{"compound": "SrCaPI", "space_group": "Pmm2", "system": "at 1.5 GPa", "method": "PBEsol", "average volume per atom [Å3/atom]": 39.0}
{"compound": "CrVIrC2", "space_group": "Pnnm", "method": "PBE", "average volume per atom [Å3/atom]": 10.1}
{"compound": "ordered Sn₀.₃₁₂₅Ge₀.₀₆₂₅Si₀.₆₂₅", "space_group": "P2", "system": "+2% biaxial strain in the (100) plane", "method": "GFN1-xTB (tight binding)", "average volume per atom [Å3/atom]": 24.7}
{"compound": "GeSb2Se4", "space_group": "R3m", "method": "rVV10", "average volume per atom [Å3/atom]": 27.3}
{"compound": "Ta₂W₃VC₆", "space_group": "Cm", "system": "-3% biaxial strain in the (010) plane", "method": "r2SCAN", "average volume per atom [Å3/atom]": 10.1}
{"compound": "rhombohedral K₂Sn₂O₃", "method": "LDA", "average volume per atom [Å3/atom]": 19.7, "expt.": "volume = 21.28 Å³/atom (diffraction)"}
{"compound": "Ga₂NAs", "space_group": "P3m1", "system": "+2.4% biaxial strain in the (0001) plane", "method": "MACE-MPA-0+D3(BJ) (machine-learned potential)", "average volume per atom [Å3/atom]": 17.2}
{"compound": "ordered CuIn₀.₅Ga₀.₅O₂", "space_group": "P3̄m1", "method": "vdW-DF-C09", "average volume per atom [Å3/atom]": 12.5}
{"compound": "zincblende GaN", "space_group": "F4̄3m", "method": "GFN1-xTB (tight binding)", "average volume per atom [Å3/atom]": 12.9, "expt.": "GaN (P63mc): volume = 11.52 Å³/atom (diffraction)"}
{"compound": "TiNb₃CN₃", "space_group": "P4/mmm", "system": "+1% biaxial strain in the (001) plane", "method": "r2SCAN", "average volume per atom [Å3/atom]": 10.7}
{"compound": "Hf₂TiCrN₄", "space_group": "P2/m", "method": "r2SCAN", "average volume per atom [Å3/atom]": 10.4}
{"compound": "ordered Hf₀.₂₅Ti₀.₇₅N", "space_group": "Pm3̄m", "method": "PET-OMAD-S (machine-learned potential)", "average volume per atom [Å3/atom]": 9.9}
{"compound": "Fe₂Co₃Ni₃", "space_group": "Fmmm", "method": "PET-OMat-S (machine-learned potential)", "average volume per atom [Å3/atom]": 11.0}
{"compound": "In₃AlGa₂P₃As₃", "space_group": "P31m", "system": "P31m order with 67% unlike pairs", "method": "GFN1-xTB (tight binding)", "average volume per atom [Å3/atom]": 24.1}
{"compound": "rocksalt YAs", "space_group": "Fm3̄m", "method": "r2SCAN", "average volume per atom [Å3/atom]": 24.7, "expt.": "volume = 24.21 Å³/atom (diffraction)"}
{"compound": "Tl6NbAsSe8", "space_group": "P-43m", "method": "PET-OMAD-S (machine-learned potential)", "average volume per atom [Å3/atom]": 29.0}
{"compound": "LiCdPtSn", "space_group": "F-43m", "method": "LDA", "average volume per atom [Å3/atom]": 16.6}
{"compound": "PbSi₆C₄Ge₃", "space_group": "R3m", "method": "PET-OMAD-S (machine-learned potential)", "average volume per atom [Å3/atom]": 14.7}
{"compound": "CSi₅", "space_group": "Imm2", "method": "GFN1-xTB (tight binding)", "average volume per atom [Å3/atom]": 17.8}
{"compound": "Sr₂NbZrO₆", "space_group": "P4/mmm", "method": "PET-OMat-S (machine-learned potential)", "average volume per atom [Å3/atom]": 14.1}
{"compound": "LuOCl", "space_group": "P4/nmm", "method": "r2SCAN+rVV10", "average volume per atom [Å3/atom]": 15.9}
{"compound": "SrHgPBr", "space_group": "Pmm2", "system": "-1% uniaxial strain along [001]", "method": "PET-OMAD-S+D3(BJ) (machine-learned potential)", "average volume per atom [Å3/atom]": 26.5}
{"compound": "TiO₂", "space_group": "P3₁21", "system": "+0.5% uniaxial strain along [0001]", "method": "Buckingham (force field)", "average volume per atom [Å3/atom]": 21.4, "expt.": "unstrained TiO2 (P42/mnm): volume = 10.41 Å³/atom (diffraction)"}
{"compound": "HfZr₅N₆", "space_group": "P2/m", "system": "+2.4% biaxial strain in the (001) plane", "method": "PBEsol", "average volume per atom [Å3/atom]": 12.1}
{"compound": "GdO2", "space_group": "Fm-3m", "system": "at 4 GPa", "method": "rSCAN", "average volume per atom [Å3/atom]": 13.1}
{"compound": "ordered Ge₀.₅Si₀.₅O₂", "space_group": "P2₁", "system": "+3% biaxial strain in the (001) plane", "method": "LDA", "average volume per atom [Å3/atom]": 14.6}
{"compound": "NaAgHgTe2", "space_group": "P-4m2", "method": "PBE+D3(BJ)", "average volume per atom [Å3/atom]": 29.9}
{"compound": "ordered Ge₀.₄Si₀.₆", "space_group": "R3̄m", "system": "+1.5% biaxial strain in the (11-20) plane", "method": "LDA", "average volume per atom [Å3/atom]": 20.9}
{"compound": "Ga₂Cu", "space_group": "P4/mmm", "method": "PET-OMat-S (machine-learned potential)", "average volume per atom [Å3/atom]": 17.0, "expt.": "volume = 15.59 Å³/atom (diffraction)"}
{"compound": "AuCu3-type ThSn₃", "space_group": "Pm3̄m", "system": "-2% biaxial strain in the (001) plane", "method": "rSCAN", "average volume per atom [Å3/atom]": 26.4, "expt.": "unstrained ThSn3 (Pm-3m): volume = 26.31 Å³/atom (diffraction)"}
{"compound": "HfTa₃NbC₅", "space_group": "Imm2", "method": "PBE", "average volume per atom [Å3/atom]": 11.5}
{"compound": "Sm₂Hf₂O₇ pyrochlore", "method": "r2SCAN+D3(BJ)", "average volume per atom [Å3/atom]": 13.4}